tetragonal LiMgO₄V (I4̄) was studied in r2SCAN+U, where its bulk modulus B equals 50 GPa.
Within r2SCAN, orthorhombic B₂NiZr (Cmcm) is found to have a bulk modulus B of 245 GPa.
ScNiCu2 (Pmmn) was studied in r2SCAN, where its bulk modulus B equals 131 GPa.
Li2FeW3O12 (P-1) was studied in r2SCAN+U, where its bulk modulus B equals 99 GPa.
Within r2SCAN, Zr3Al2Si (C2/c) is found to have a bulk modulus B of 122 GPa.
Within r2SCAN+rVV10, tetragonal Cu₄O₅Sc (I4/m) is found to have a bulk modulus B of 192 GPa.
Within r2SCAN, monoclinic AlI₃In (P2₁/c) is found to have a bulk modulus B of 9 GPa.
Within r2SCAN, hexagonal Ni₂SbTe₂ (P6₃/mmc) is found to have a bulk modulus B of 38 GPa.
Within r2SCAN+U, rhombohedral Cu₂Mo₂Ni₃O₁₀ (R3̄m) is found to have a bulk modulus B of 88 GPa.
cubic Al₁₂Cd₄Mg₁₃ (I4̄3m) was studied in r2SCAN, where its bulk modulus B equals 55 GPa.
Within r2SCAN+rVV10, orthorhombic O₉Ru₃Y (Cmc2₁) is found to have a bulk modulus B of 87 GPa.
FeB-type lanthanum monosilicide (Pnma) was studied in r2SCAN+rVV10, where its bulk modulus B equals 72 GPa.
Within r2SCAN, rhombohedral La₇N₁₄YZr₆ (R3̄) is found to have a bulk modulus B of 182 GPa.
Within r2SCAN+U, orthorhombic Al₂FeLi₃O₆ (Pna2₁) is found to have a bulk modulus B of 95 GPa.
monoclinic Mo₄SbSe₂₃Ta₈ (Cm) was studied in r2SCAN+rVV10, where its bulk modulus B equals 49 GPa.
Within r2SCAN, cubic IrPRh (F4̄3m) is found to have a bulk modulus B of 275 GPa.
orthorhombic Rb₃Se₄V (Pnma) was studied in r2SCAN+rVV10, where its bulk modulus B equals 19 GPa.
orthorhombic CoLaSi₂ (Cmcm) was studied in r2SCAN, where its bulk modulus B equals 107 GPa.
InP (Pa-3) was studied in PBEsol, where its bulk modulus B equals 65 GPa. Measurements on InP (F-43m) find a bulk modulus of 71 GPa (from measured elastic constants).
monoclinic calcium iridate (C2/m) was studied in r2SCAN, where its bulk modulus B equals 123 GPa. When CaIrO3 (Cmcm) is measured, the bulk modulus is 180.2 GPa (powder, in situ x-ray diffraction under pressure).
monoclinic AsOsSe (P2₁/c) was studied in r2SCAN+rVV10, where its bulk modulus B equals 172 GPa.
monoclinic O₈SnTi₃ (P2) was studied in r2SCAN, where its bulk modulus B equals 217 GPa.
TaCo6Be (Fm-3m) was studied in r2SCAN, where its bulk modulus B equals 206 GPa.
Within r2SCAN, Si4B4O7N4H2 (C2) is found to have a bulk modulus B of 50 GPa.
monoclinic Os₁₀Sc₅Ta₃Zr₂ (C2/m) was studied in r2SCAN, where its bulk modulus B equals 228 GPa.
monoclinic BiSb₄Te₂ (C2/m) was studied in r2SCAN+D4, where its bulk modulus B equals 39 GPa.
Within r2SCAN, BaSr3Hf2O7S (Cmmm) is found to have a bulk modulus B of 112 GPa.
Within PBEsol, rhombohedral As₂BaO₈Zn₂ (R3̄) is found to have a bulk modulus B of 64 GPa.
orthorhombic Si₂Ta₃Ti (Cmmm) was studied in PBEsol, where its bulk modulus B equals 207 GPa.
monoclinic Ag₂HfMgO₄ (C2/c) was studied in r2SCAN, where its bulk modulus B equals 125 GPa.
Within r2SCAN, monoclinic silicon (C2/m) is found to have a bulk modulus B of 87 GPa. Experimentally, Si (Fd-3m) has a bulk modulus of 98 GPa (isothermal).
hexagonal AsPtRh (P6̄2m) was studied in r2SCAN, where its bulk modulus B equals 194 GPa.